{"formula": "BiFeO3 (BFO)", "sg": "No. 161", "case": "+1.5% (0001) biaxial strain", "xc": "PBEsol", "remark": "not the ground state", "average volume per atom [A^3/atom]": 12, "experiment": "unstrained BiFeO3 (R3c): volume = 12.47 Å³/atom (295 K, diffraction)"}
{"formula": "CdI2-type tin(IV) selenide", "case": "[11-20] axis strained uniaxially by +1%", "xc": "MACE-MPA-0+D3(BJ) (machine-learned potential)", "average volume per atom [A^3/atom]": 26, "experiment": "unstrained SnSe2 (P-3m1): volume = 25.64 Å³/atom (diffraction)"}